ScNbO4 (Cmc21) by MACE-MPA-0 (machine-learned potential) (remark: without LO-TO splitting) -> top optical phonon 929 cm⁻¹
BaPdO3 (C2/m) by MACE-MPA-0 (machine-learned potential) (remark: without LO-TO splitting) -> top optical phonon 536 cm⁻¹
Ga4AsPSb2 (I-4) by PBEsol (remark: without LO-TO splitting) -> top optical phonon 340 cm⁻¹
MnGa2S4 (I-4), -1.5% biaxial strain in the (001) plane by SevenNet-0 (machine-learned potential) (remark: without LO-TO splitting) -> top optical phonon 316 cm⁻¹
BaSr3Cd4In4 (Pm) by r2SCAN (remark: without LO-TO splitting) -> top optical phonon 141 cm⁻¹
CaCd3O4 (Pmmm) by HSE06 (remark: without LO-TO splitting) -> top optical phonon 452 cm⁻¹
Ag2ZnSnS4 (I-42m), +1% biaxial strain in the (001) plane by PET-OMAD-S (machine-learned potential) (remark: without LO-TO splitting) -> top optical phonon 323 cm⁻¹
AsGa3N4 (R3m) by PBEsol (remark: without LO-TO splitting) -> top optical phonon 608 cm⁻¹
PtTe (R-3m), -0.8% biaxial strain in the (0001) plane by HSE06+D3(BJ) (remark: without LO-TO splitting) -> top optical phonon 201 cm⁻¹ [observed: PtTe (R-3m): highest zone-centre phonon = 185.1 cm⁻¹ (film, Raman)]
Pb2Sn2SeTe3 (R3m), +0.5% biaxial strain in the (0001) plane by MACE-MPA-0 (machine-learned potential) (remark: without LO-TO splitting) -> top optical phonon 149 cm⁻¹
Sr2ZnTe2F2 (P-4m2), +3.6% biaxial strain in the (100) plane, other dimensions held by r2SCAN (remark: without LO-TO splitting) -> top optical phonon 260 cm⁻¹
Rb3VO4 (I-42m), on the lattice of K3VO4 by r2SCAN (remark: without LO-TO splitting) -> top optical phonon 867 cm⁻¹
K6Ag2IBr3 (C2) by HSE06 (remark: without LO-TO splitting) -> top optical phonon 126 cm⁻¹
CaSc2ZrO6 (R-3) by PBEsol (remark: without LO-TO splitting) -> top optical phonon 621 cm⁻¹
Sc3AsS2 (Immm) by HSEsol (remark: without LO-TO splitting) -> top optical phonon 325 cm⁻¹
Ga6P2AsSb3 (P3m1), +3.6% uniaxial strain along [0001] by PBEsol (remark: without LO-TO splitting) -> top optical phonon 330 cm⁻¹
AgGaGeSe4 (I-4), +1.2% uniaxial strain along [100] by PBEsol (remark: without LO-TO splitting) -> top optical phonon 272 cm⁻¹
TiNiP (P63/mmc) by PET-OMat-S (machine-learned potential) (remark: without LO-TO splitting) -> top optical phonon 463 cm⁻¹
OsPt2 (P-3m1) by BEEF-vdW (remark: without LO-TO splitting) -> top optical phonon 164 cm⁻¹
NiAl2 (Fm-3m) by HSE06 (remark: without LO-TO splitting) -> top optical phonon 315 cm⁻¹
Ca2NBr (R-3m) by PBEsol (remark: without LO-TO splitting) -> top optical phonon 412 cm⁻¹
BeZn4S5 (I-4m2), +1.2% biaxial strain in the (001) plane by PBEsol (remark: without LO-TO splitting) -> top optical phonon 548 cm⁻¹
RhPt (P4/nmm) by PBEsol (remark: without LO-TO splitting) -> top optical phonon 240 cm⁻¹
HgZn3S3Te (R3m), +1.6% uniaxial strain along [1-100], other dimensions held by PBEsol (remark: without LO-TO splitting) -> top optical phonon 316 cm⁻¹